Computed values

formula & symmetry & system & lab value & theory & remark & result \\
\hline
ScCu4Ga3O8 & P2/m & neutral Cu interstitial, 32-atom cell, from the pure elements & - & GGA-PBEsol & - & formation energy 3.32 eV \\
ScAu$_{8}$Ga$_{2}$ & P$\bar{1}$ & (001) surface, 14.8 Å thick & - & GGA-PBEsol & - & work function φ 4.67 eV \\
Cu$_{3}$SbS$_{4}$ & Pmn2$_{1}$ & arsenic incorporated on the antimony sublattice (AsSb), 1 of 4 replaced & - & GGA-PBEsol & - & D(E) averaged from about 0.4 eV below to about 0.4 eV above E$_{F}$ 0.303 states/eV per atom \\
PtTe & R-3m & Cl substituting for Te, 1 in 14 & - & HSE06+D3(BJ) & - & D(E) averaged from about 0.4 eV below to about 0.4 eV above E$_{F}$ 0.340 states/eV per atom \\
Pt5Pd & P4/mmm & - & - & r²SCAN & - & lattice constant a 2.783 Å; c 11.78 Å \\
WMoSe2Te2 & P-3m1 & Sb substituting for W, 1 in 6 & - & HSE & doubtful: it includes the strain energy of another functional's geometry & substitution energy E$_{sub}$ 3.65 eV \\
PdAg3 & Pmmn & - & - & GGA-PBEsol & - & D(E) averaged from about 0.2 eV below to about 0.2 eV above E$_{F}$ 0.259 states/eV per atom \\
SrAl2Se4 & Cccm & In substituting for Al, 1 in 16 & - & PBEsol+D3(BJ) & doubtful: it includes the strain energy of another functional's geometry & substitution energy E$_{sub}$ 1.01 eV \\
CdSnSeTe & R3m & - & - & rev-vdW-DF2 & - & volume per atom 33.6 Å^3/atom \\
SrPt$_{2}$Zn$_{3}$ & P6/mmm & lanthanum incorporated on the strontium sublattice (LaSr), 1 of 6 replaced & - & r2SCAN+D3(BJ) & - & D(E) averaged from about 0.4 eV below to about 0.4 eV above E$_{F}$ 0.364 states/eV per atom \\
Ta2Si & I4/mcm & Mg substituting for Si, 25% Mg & - & HSE & - & D(E) averaged from about 0.4 eV below to about 0.4 eV above E$_{F}$ 0.455 states/eV per atom \\
orthorhombic MgGeN$_{2}$ & Pna2$_{1}$ & indium incorporated on the germanium sublattice (InGe), 1 of 8 replaced & MgGeN2 (Pna21): band gap = 4.28 eV (film, optical transmittance) & r²SCAN & - & calculated largest energy gap near the Fermi level 2.814 eV; calculated E$_{gap}$ (HOMO-LUMO) 0.000 eV \\
Nb$_{13}$Au$_{3}$ & Amm2 & neutral antisite gold on the niobium sublattice (AuNb) (site 2 of 7), 32-site supercell & - & MS1 & - & D(E) averaged from about 0.4 eV below to about 0.4 eV above E$_{F}$ 0.831 states/eV per atom \\
PtInF$_{6}$ & C2/m & - & - & rVV10 & doubtful: the average over energy may be far from the value at the Fermi level itself, and can even change the other way & D(E) averaged from about 0.2 eV below to about 0.2 eV above E$_{F}$ 0.592 states/eV per atom \\
LiC$_{2}$HO$_{2}$ & P$\bar{1}$ & (010) surface, 14.1 Å thick & - & GGA-PBEsol & - & specific surface energy 0.29 J/m^2 \\
MnHfAs$_{2}$O$_{8}$ & I$\bar{4}$m2 & neutral vacant oxygen site (VO) (3-fold site), relative to the pure elements, supercell of 36 atoms & - & HSE & not the ground state; doubtful: it includes the strain energy of another functional's geometry & formation energy 2.27 eV \\
Sc$_{3}$HfCu$_{2}$ & P4/mmm & (110) surface, 6.8 Å thick & - & r²SCAN & - & ⟨d$_{NN}$⟩ 2.752 Å; separation of the film's two opposite outermost atomic planes 4.673 Å; shortest nearest-neighbor distance 2.649 Å \\
Sr$_{2}$Ir$_{3}$Rh & R$\bar{3}$m & neutral vacant iridium site (VIr), relative to the pure elements, supercell of 24 atoms & - & PET-OMat-S (machine-learned potential) & - & formation energy 0.99 eV \\
SrNiGe$_{3}$ & I4mm & cobalt incorporated on the nickel sublattice (CoNi), 1 of 5 replaced & - & GGA-PBEsol & - & D(E) averaged from about 0.4 eV below to about 0.4 eV above E$_{F}$ 0.344 states/eV per atom \\
Co$_{2}$Ni & I4$_{1}$/amd & (001) surface, 5.2 Å thick & - & PBEsol+SOC & - & D(E) averaged from about 0.2 eV below to about 0.2 eV above E$_{F}$ 1.524 states/eV per atom; highest spin magnetic moment among all atomic sites 1.884 μ_B; maximum magnitude of the site-projected orbital moment 0.097 μ_B \\
BaIrPdIn2 & P4/nmm & - & - & PET-OMat-S (machine-learned potential) & - & formation energy per atom -0.42 eV per atom \\
Pd & R$\bar{3}$m & (0001) surface, 13.6 Å thick & Pd (Fm-3m): work function = 5.12 eV (given as chemical potential of solid metal) & GGA-PBEsol & - & work function φ 5.39 eV \\
KGeTe3 & P-1 & (001) surface, 19.6 Å film & - & LDA & doubtful: it includes the strain energy of another functional's geometry & specific surface energy 0.30 J/m^2 \\
NaMg$_{2}$AlS$_{4}$ & I$\bar{4}$2m & neutral antisite magnesium on the aluminum sublattice (MgAl), relative to the pure elements, supercell of 64 atoms & - & BEEF-vdW & doubtful: it includes the strain energy of another functional's geometry & formation energy 1.90 eV \\
Cs$_{2}$Sr$_{4}$BiSbO$_{10}$ & C2/m & - & - & r²SCAN & - & mass density 5.955 g/cc; ⟨d$_{NN}$⟩ 2.263 Å; lattice constant a 7.700 Å; unit-cell edge length b 11.39 Å; c 7.704 Å; β angle of the conventional unit cell 114.0 ° \\
Cd$_{2}$Sn$_{3}$ZnO$_{6}$ & Cm & neutral fluorine interstitial ($\mathrm{F_{i}}$), relative to the pure elements, supercell of 24 atoms & - & SevenNet-l3i5+D3(BJ) (machine-learned potential) & - & formation energy -3.67 eV \\
Ag4Zn2Al & Cmmm & Si substituting for Al, 1 in 4 & - & GGA-PBEsol & doubtful & substitution energy E$_{sub}$ 0.57 eV \\
CuAg3Hg2Si2S8 & P1 & - & - & GGA-PBEsol & - & formation energy per atom -0.37 eV per atom \\
SrGaSi & P$\bar{6}$m2 & nickel incorporated on the gallium sublattice (NiGa), 1 of 8 replaced & - & r²SCAN & - & substitution energy E$_{sub}$ -0.35 eV \\
Zr4S2Se5Te & P3m1 & Br substituting for Te, 1 in 4 & - & rVV10 & - & D(E) averaged from about 0.4 eV below to about 0.4 eV above E$_{F}$ 0.272 states/eV per atom \\
Sr$_{5}$O$_{4}$ & I4/m & calcium incorporated on the strontium sublattice (CaSr) (5-fold site), 1 of 20 replaced & - & AM05 & - & calculated largest energy gap near the Fermi level 1.759 eV; calculated E$_{gap}$ (HOMO-LUMO) 0.000 eV \\
Cu$_{3}$Al$_{4}$ & R3m & (11$\bar{2}$0) surface, 5.5 Å thick & - & PET-OMat-S (machine-learned potential) & doubtful: the cells may differ in a second way, such as a distortion that only some of them made, so their differences needn't come from the stated change & specific surface energy 1.05 J/m^2 \\